rVV10 predicts that Si4H11NO2Te in Pmn21 (remark: doubtful) has a hole effective mass (harmonic mean over directions) of 4.459 m_e.

PBEsol gives InF3 in R-3c (+1.5% biaxial strain in the (0001) plane, other dimensions held) a low-frequency dielectric constant of 6.

r²SCAN gives Ca2RuPtO6 in C2/m, no. 12 a D_calc of 6.900 g/cm^3, a ⟨d_NN⟩ of 2.074 Å, a lattice parameter a of 9.913 Å, a cell parameter along the b axis of 3.121 Å, a unit-cell parameter c of 7.348 Å and a ∠(a, c) of the conventional cell of 90.11 deg.

MS0 gives UAsTe in P4/nmm, no. 129 a theoretical electronic band gap of 0.0 eV. As measured, UAsTe (UGeTe type, I4/mmm) has a band gap of 0 eV (metallic, no gap).

PET-OMAD-S (machine-learned potential) predicts that Ta5NbC3 in P31m has a K_0 of 223 GPa.

r2SCAN+D3(BJ) predicts that C4H20B4Cl2N2O6 in P-1, no. 2 (at 3 GPa) has an average volume per atom of 8 Å3/atom.

r²SCAN gives LiNbO3-type MgTiO3 in R3c, no. 161 a ΔH_f of -3.2 eV per atom. Experiment gives MgTiO3 (R-3) a formation enthalpy of -3.258 eV/atom (powder, 298 K, quoted from thermochemical tables).

PBEsol gives Rb2MoF6 in P-3m1 (on the lattice of Cs2MoF6) a reflectivity at 589 nm of 5.290 %, a refractive index n (λ = 589 nm) of 1.597, an optical extinction coefficient at a wavelength of 589 nm of 0.000, a refractive index n (λ = 193 nm) of 1.292 and an optical extinction coefficient at a wavelength of 193 nm of 0.836.

PBEsol predicts that CoN in F-43m, no. 216 has a density of states N(E) averaged over approximately E_F ± 0.2 eV of 0.705 states/eV per atom and an avg. Fermi velocity v_F of 5.068 10⁵ m/s.

PBEsol gives TiHf2NbO8 in Cm, no. 8 (+1.2% uniaxial strain along [001]) (remark: doubtful: the average over energy may be far from the value at the Fermi level itself, and can even change the other way) a density of states N(E) averaged over approximately E_F ± 0.4 eV of 0.571 states/eV per atom.

PET-OMAD-S (machine-learned potential) gives CuZnHgBS4 in I-4 an elastic constant C44 of 44.71 GPa, a Poisson's ratio (Voigt–Reuss–Hill average) of 0.322, a longitudinal sound speed in the polycrystalline material of 4.899 km s⁻¹, a transverse elastic wave velocity in the polycrystal of 2.510 km s⁻¹ and a Debye temperature derived from elastic moduli of 322.9 K.

DSH predicts that C4H5N3O2 in P1 (-1.5% uniaxial strain along [100]) has a theoretical lowest direct bandgap of 5.150 eV.

r²SCAN gives WNb3C2N2 in P3m1 a D_calc of 9.772 g/cm^3, a ⟨d_NN⟩ of 2.200 Å, a lattice parameter a of 2.965 Å, a unit-cell parameter c of 11.48 Å and a mean bond length between the W site and its 6 nearest neighbours of 2.182 Å.

optPBE-vdW gives TiIrCoAl in F-43m an average volume per atom of 14 Å3/atom.

PBEsol gives YLu5Ru4Ni2 in I4/mmm, no. 139 (at 1.5 GPa) a density of states N(E) averaged over approximately E_F ± 0.4 eV of 0.535 states/eV per atom.

PBEsol predicts that BeHg4Se5 in I-4, no. 82 has a lowest optical phonon frequency at Γ (imaginary shown as negative) of 26.42 1/cm.

r²SCAN gives Sc5PSe4 in I4/m (+1.6% uniaxial strain along [100]) a theoretical electronic band gap of 0.0 eV.

r2SCAN+D3(BJ) predicts that montroydite (HgO) in Pnma (-2.4% uniaxial strain along [010]) (remark: doubtful: two programs disagree under rev-vdW-DF2) has an average electron effective mass of 1.32 m_e.

HSE06 predicts that LiBSe2 in I-42d, no. 122 (-1.5% uniaxial strain along [001]) has a theoretical electronic band gap of 2.8 eV.

r2SCAN+D3(BJ) gives rhombohedral S in R-3, no. 148 (-2.25% biaxial strain in the (11-20) plane) a median of the energy distribution of optical transitions of 5.870 eV, an energy relative to the unstrained structure of 2.619 meV per atom and a mean in-plane normal stress in the tension-positive convention of -0.754 GPa.

r²SCAN gives TlGaTe2 in Ama2, no. 40 an average electron effective mass of 0.38 m_e.

r²SCAN gives t-HfO2 (+1.5% shear strain between [001] and [110]) a theoretical lowest direct bandgap of 5.378 eV. As measured, unstrained HfO2 (monoclinic, P21/c) has a smallest direct gap of 5.61 eV (powder, 300 K, diffuse reflectance).

HSE06 predicts that CsK2Cu3C6 in C2/m, no. 12 has a theoretical lowest direct bandgap of 3.241 eV and a hole effective mass (harmonic mean over directions) of 1.028 m_e.

MACE-MPA-0 (machine-learned potential) gives CuInSnTe4 in I-4, no. 82 an average volume per atom of 34 Å3/atom.